Calculated properties

α-USi₂ / r²SCAN+rVV10 / lattice parameter a 3.932 Å / cell length c 14.378 Å [measured: a = 3.922, c = 14.154 Å]
calcite-type MgCO₃ / optB88-vdW / lattice parameter a 4.664 Å / cell length c 14.990 Å [measured: a = 4.633, c = 15.016 Å (magnesite)]
Ru₂USi₂ (I4/mmm) / B3LYP / lattice parameter a 4.221 Å / cell length c 9.653 Å [measured: a = 4.12, c = 9.5 Å (tetragonal)]
NiCeC₂ (Amm2) / BEEF-vdW / lattice parameter a 3.868 Å / lattice parameter b 4.561 Å / cell length c 6.125 Å [measured: a = 3.874, b = 4.546, c = 6.159 Å (orthorhombic Amm2, 293 K, single crystal XRD, on the paper's own axes)]
cotunnite-type PbBr₂ (Pnma) / optB86b-vdW / lattice parameter a 7.995 Å / lattice parameter b 4.738 Å / cell length c 9.621 Å [measured: a = 8.059, b = 4.732, c = 9.54 Å (diffraction, on the paper's own axes)]
orthorhombic CrB / PBE0 / lattice parameter a 2.896 Å / lattice parameter b 7.855 Å / cell length c 2.932 Å [measured: a = 2.96, b = 7.81, c = 2.94 Å (diffraction, on the paper's own axes)]
Ir₂S₃ (Pbcn) / r²SCANh / lattice parameter a 8.475 Å / lattice parameter b 6.010 Å / cell length c 6.153 Å
PtS (P42/mmc) / HSE / lattice parameter a 3.507 Å / cell length c 6.058 Å [measured: a = 3.48, c = 6.11 Å (tetragonal, X-ray diffraction)]
scheelite-type PbWO4 (I41/a) / GGA-PBE / lattice parameter a 5.539 Å / cell length c 12.268 Å [measured: a = 5.463, c = 12.055 Å (stolzite)]
MgIn2S4 (Imma) / vdW-DF3-opt2 / lattice parameter a 7.665 Å / lattice parameter b 7.586 Å / cell length c 10.734 Å
rhombohedral Bi₂Te₃ / GGA-PBEsol / lattice parameter a 4.377 Å / cell length c 30.418 Å [measured: a = 4.383, c = 30.487 Å (293 K, maximum-melting composition, slightly Bi-rich)]
brucite (MgO₂H₂) / r²SCAN+D3 / lattice parameter a 3.130 Å / cell length c 4.603 Å [measured: a = 3.13, c = 4.74 Å (brucite)]
lacunar spinel V₄AlS₈ (F4̄3m) / vdW-DF-cx / lattice parameter a 9.539 Å [measured: a = 9.688 Å (single crystal, single-crystal X-ray diffraction)]
CsCl-type CsI (Pm3̄m) / vdW-DF3-opt2 / lattice parameter a 4.512 Å [measured: a = 4.56 Å (CsCl type (B2), 298 K)]
farringtonite Mg₃P₂O₈ (P2₁/c) / GGA-PBE / lattice parameter a 5.122 Å / lattice parameter b 8.347 Å / cell length c 8.957 Å / β 120.40 degrees [measured: a = 5.079 Å (298 K, powder XRD, on the paper's own axes)]
KOH (P2₁/c) / r²SCAN0 / lattice parameter a 5.605 Å / lattice parameter b 3.947 Å / cell length c 7.805 Å / β 110.86 degrees [measured: a = 5.947 Å (77 K, neutron powder diffraction, on the paper's own axes)]
alpha-MoNa₂O₄ / GGA-PBE / lattice parameter a 9.221 Å [measured: a = 9.108 Å (spinel, 298 K)]
Tl3AsS4 (Pnma) / r²SCAN+rVV10 / lattice parameter a 8.889 Å / lattice parameter b 10.781 Å / cell length c 9.083 Å [measured: a = 8.894, b = 10.855, c = 9.079 Å (diffraction, on the paper's own axes)]
delafossite InAgO₂ / r²SCAN / lattice parameter a 3.284 Å / cell length c 18.951 Å [measured: a = 3.276, c = 18.875 Å (3-layer polytype, powder X-ray diffraction)]
beta-brass (ZnCu) / r²SCAN+D4 / lattice parameter a 2.906 Å [measured: a = 2.94 Å (β', B2, phase below 450 °C)]
CoRbF₃ (Pm3̄m) / HSEsol / lattice parameter a 4.080 Å [measured: a = 4.127 Å (cubic perovskite)]
Cu₂CeSi₂ (I4/mmm) / r²SCAN / lattice parameter a 4.065 Å / cell length c 9.925 Å [measured: a = 4.1, c = 9.91 Å (X-ray powder diffraction)]
La5Si3 (I4/mcm) / r²SCAN+D3 / lattice parameter a 7.995 Å / cell length c 13.879 Å [measured: a = 7.953, c = 14.04 Å (Cr5B3 type)]
FeB-type HfSi (Pnma) / OFR2 / lattice parameter a 6.840 Å / lattice parameter b 3.767 Å / cell length c 5.206 Å [measured: a = 6.889, b = 3.772, c = 5.223 Å (diffraction, on the paper's own axes)]